crystal & symmetry & system & lab value & functional & result \\
\hline
ScMgB4(10-12) surface & P6/mmm & - & - & r2SCAN & surface energy per unit area 2.21 J m⁻² \\
Tl2TiOS2 & P2_1/c & - & - & r²SCAN+rVV10 & magnetization M 0.00 Bohr magnetons per atom \\
K3NiH4Cl & P4/nmm & temperature: 300 & - & Boltzmann equation in PET-MAD, on a structure that the potential relaxed and DFT didn't & Tr(κ_L)/3 at 300 K (BTE, ML interatomic potential) 1.36 W/(m·K); phonon thermal conductivity in the direction of highest conductivity at 300 K from Boltzmann transport calculations with an ML potential 1.48 W/(m·K); lattice thermal conductivity along the least conductive direction at 300 K (BTE, machine-learned potential) 1.13 W/(m·K); max/min LTC anisotropy at 300 K (MLIP-BTE) 1.31; Tr(κ_L)/3 of the isotope-pure crystal at 300 K from the phonon Boltzmann equation with an ML interatomic potential 1.37 W/(m·K); average phonon broadening relative to mode frequency at 300 K from the BTE with a machine-learning force field 4.70 % \\
CaSnN2 & R-3m & - & band gap 2.3 eV (UV-vis diffuse reflectance) & HSEsol & calculated lowest direct bandgap 3.11 eV; volumetric mass density 6.13 g/cm3; energy above the convex hull of competing phases -89 meV/atom \\
Cu2ZnSiSe2S2 & C2 & - & - & Boltzmann equation in r²SCAN & relative coherence contribution to the lattice thermal conductivity at 300 K (BTE, r2SCAN) 1.71 %; highest-to-lowest directional ratio of lattice thermal conductivity κ_l at 300 K obtained by solving the BTE with r2SCAN force constants 1.05; lattice thermal conductivity along the least conductive direction at 300 K (BTE, r2SCAN) 5.56 W/(m·K); mean relative phonon linewidth at 300 K (BTE, r2SCAN) 2.43 %; orientation-averaged phonon thermal conductivity at 300 K from r²SCAN Boltzmann transport calculations 5.69 W/(m·K) \\
AgP3 & I-42d & - & - & HSE06 & calculated lowest direct bandgap 1.22 eV \\
CuAsTe2 & C2/m & - & - & r²SCAN+rVV10 & V/N 27.0 Å^3/atom \\
Mg3Ti3O2N4 & P-3m1 & - & - & r2SCAN & formation energy from the elements -2.16 eV per atom \\
MgNi2Sn & Fm-3m & - & - & r2SCAN & volumetric mass density 7.58 g/cm3; energy above the convex hull of competing phases 14 meV/atom; crystal binding energy relative to isolated atoms 3.80 eV per atom; density of states at the Fermi level 0.48 per eV per atom \\
ScZr4NbN6 & C2/m & - & - & PBEsol & calculated energy gap 0.00 eV \\
NF3 & P-1 & - & - & r²SCAN+rVV10 & calculated energy gap 7.12 eV \\
Fe3Ni3B2(10-2) surface & P2_1 & - & - & r2SCAN & surface energy per unit area 2.56 J m⁻² \\